{"formula": "rhombohedral KYS2", "sg": "R-3m", "xc": "PBEsol", "CBM effective mass [m_e]": 0.54}
{"formula": "Ti2RuMo", "sg": "P4/mmm", "xc": "SevenNet-l3i5 (machine-learned potential)", "lowest optical phonon frequency at Γ (imaginary shown as negative) [cm-1]": 145.7}
{"formula": "NiSi2", "sg": "Fm-3m", "experiment": "volume = 13.17 Å³/atom (diffraction)", "xc": "LDA", "mean atomic volume [Å³/atom]": 12.8}
{"formula": "InN", "case": "-1.6% biaxial strain in the (0001) plane", "experiment": "unstrained InN (P63mc): band gap = 0.7 eV (300 K, direct)", "xc": "HSE06+D3(BJ)", "calculated minimum direct band gap [eV]": 0.715}